Calculations on ScInAl2O6 (P-3m1) (at 9 GPa) with TPSS yield a conduction-band effective mass of 0.44 m_e.
In experiments on unstrained AlAs (F-43m), the shear modulus is 42.4 GPa and the Young's modulus is 116 GPa. With PET-MAD-S 1.6+D3(BJ) (machine-learned potential), we obtain for wurtzite AlAs (P63mc) (on the lattice of GaAs) a GH of 40.14 GPa, a Young's modulus E in the Hill approximation of 101.8 GPa, a second-order elastic constant C11 of 133.8 GPa, a second-order elastic constant C12 of 50.93 GPa, a second-order elastic constant C13 of 34.12 GPa and a second-order elastic constant C33 of 154.3 GPa.
With SevenNet-0+D3(BJ) (machine-learned potential), we obtain for Au₂BrF (I4₁md, no. 109) (remark: doubtful: it relaxed to a cell whose proportions differ from the given one's by over 8%) a volume per atom of 19.7 Å^3/atom.
With DFT-PBE, we obtain for L12 Pt₃Ni (Pm3̄m, no. 221) a net spin moment of 0.00 μ_B/atom.
Calculations on MnNiTi2O6 (R3) with HSEsol yield a calculated band gap of 2.64 eV.
Experimentally, RuB2 (Pmmn) has a = 2.865 Å (neutron powder diffraction, on the paper's own axes) and a density of 7.567 g/cm³ (X-ray). With DFT-PBE, we obtain for RuB₂ (Pmmn, no. 59) a unit-cell edge length a of 2.877 Å, a b-axis length of 4.653 Å, a length of lattice vector c of 4.050 Å, a crystallographic density Dx of 7.515 g/cm³ and an average nearest-neighbor distance of 1.938 Å.
Calculations on Zn₂Pb (Fd3̄m, no. 227) with DFT-PBE yield a crystallographic density Dx of 8.880 g/cm³, an average nearest-neighbor distance of 2.979 Å, a unit-cell edge length a of 7.967 Å and an average Zn-site bond length (6 nearest neighbors) of 2.817 Å.
With rev-vdW-DF2, we obtain for NbPt₂Si₃ (Pmc2₁, no. 26) a formation energy of -0.64 eV atom⁻¹.
Calculations on HfNbCN (P3m1) (on the lattice of TaNbCN) with DFT-r2SCAN yield a near-Fermi-level density of states (DOS, window half-width ≈ 0.2 eV) of 0.624 states/eV per atom and an average vF of 3.961 10⁵ m/s.
With DFT-PBEsol, we obtain for Mg₅Cd₃S₈ (P222, no. 16) a longest S bond length in the first coordination shell of 2.524 Å.
Calculations on a two-dimensional (2D) nanosheet of In₃GaSe₄ (in-plane εxx = εyy = +2%) with DFT-PBEsol (remark: doubtful) yield an electron affinity of 4.56 eV.
Calculations on LaSb2As3 (P-6m2) (+0.75% biaxial strain in the (10-10) plane) with DFT-PBE yield a strain energy per atom of 0.895 meV/atom and an average of the two in-plane principal stresses (tension taken as positive) of 0.750 GPa.